Computed values

With DFT (LDA), we obtain for Mg3HgO4 (#47) a theoretical band gap of 0.18 eV.

With DFT-HSE06, we obtain for Al4N3P (#6) (+1.5% isotropic strain within the (001) plane) a theoretical band gap of 1.48 eV.

Calculations on RuRh (P-6m2) with DFT-PBEsol yield a theoretical band gap of 0.00 eV.

With RS-DDH, we obtain for HfSn2SiO8 (#119) a theoretical band gap of 4.88 eV.

Calculations on Pt5Al3 (#65) with r²SCAN+SOC yield a theoretical band gap of 0.00 eV.

Calculations on CeAu2Si2 (#139) with DFT-HSE06 yield a theoretical band gap of 0.00 eV. Measurements on it find a band gap of 0 eV (a metal, no gap).

Calculations on LaPd2Au4 (#139) (at the lattice parameters of SrPd2Au4) with WC yield a theoretical band gap of 0.00 eV.

With B1WC, we obtain for TeSO4 (Ima2) a theoretical band gap of 4.38 eV.

With DD-r²SCANH+SOC, we obtain for Cs3Ag2Cl2Br3 (#139) (uniaxial strain ∥ [110]: +2%) a theoretical band gap of 5.36 eV.

Calculations on Ta3W4Nb (Pmm2) with DFT-PBEsol yield a theoretical band gap of 0.00 eV.

With DFT-r2SCAN, we obtain for InNiCu2Sn8 (I4/mmm) a theoretical band gap of 0.00 eV.

With DD-PBE0, we obtain for Al2SSe2 (#44) a theoretical band gap of 3.65 eV.

Calculations on RuCuAl2 (#160) with HISS yield a theoretical band gap of 0.00 eV.

Calculations on YScCS (#160) with optB88-vdW yield a theoretical band gap of 0.00 eV.

With HSE06+D3, we obtain for Ga2TeSe (#160) (+3% isotropic strain within the (0001) plane) a theoretical band gap of 0.81 eV. In experiments on GaTe0.5Se0.5 (alloy, monoclinic, C2/m), the band gap is 1.8 eV (nanostructure, photoluminescence).

Calculations on Li4RaSb2 (#166) with DFT-HSE06 yield a theoretical band gap of 1.01 eV.

Calculations on K2Li2SeTe (#99) with r²SCAN+D3(BJ) yield a theoretical band gap of 3.11 eV.

With DFT-PBEsol, we obtain for ZrNi2Ag3 (#191) a theoretical band gap of 0.00 eV.

With DFT-HSE06, we obtain for Ag2ZnSnTe4 (#121) a theoretical band gap of 0.46 eV.

Calculations on In5GaAs2P2Sb2 (C2) with HISS yield a theoretical band gap of 0.89 eV.

With DFT-HSE06, we obtain for TiSi3O8 (#10) a theoretical band gap of 2.79 eV.

With DSH, we obtain for NaLiAg2HfS4 (#111) (+2% equibiaxial strain in (001), other strain components zero) a theoretical band gap of 3.79 eV.

With DFT-PBEsol, we obtain for In4GaAs3Sb2 (R3m) a theoretical band gap of 0.00 eV.

With DFT-HSE06, we obtain for Ga7P3As2Sb2 (R3m) a theoretical band gap of 0.26 eV.

With DFT-HSE06, we obtain for TaRhAu2 (#123) (at the lattice parameters of TaRhNi2) a theoretical band gap of 0.00 eV.

Calculations on Mg2Zn4Se4STe (P1) with DFT-HSE06 yield a theoretical band gap of 2.78 eV.

With DFT-HSE06, we obtain for GeSi5C6 (#146) a theoretical band gap of 3.19 eV.

Calculations on Ba2PdH4 (#139) with DFT-r2SCAN yield a theoretical band gap of 1.76 eV.

With DFT-HSE06, we obtain for LuRuZn2 (#139) a theoretical band gap of 0.00 eV.

With DFT-HSE06, we obtain for RbSc2Cl7 (#65) a theoretical band gap of 3.88 eV.

With GW (G₀W₀@HSE06), we obtain for Al5NPAs3 (#8) a theoretical band gap of 1.68 eV.

Calculations on InGaAl4N6 (#8) with DFT-HSE06 yield a theoretical band gap of 3.63 eV.